Crystal; Symmetry; Case; measured; Functional; Average volume per atom [Å³/atom]
hexagonal LiBeAs; P6_3mc, hexagonal; -; LiBeAs (P4/nmm): volume 14.57 Å³/atom (diffraction); PBEsol; 13.2
InAu2Sb; R-3m; +1.6% uniaxial strain along [1-100]; -; PBEsol; 22.3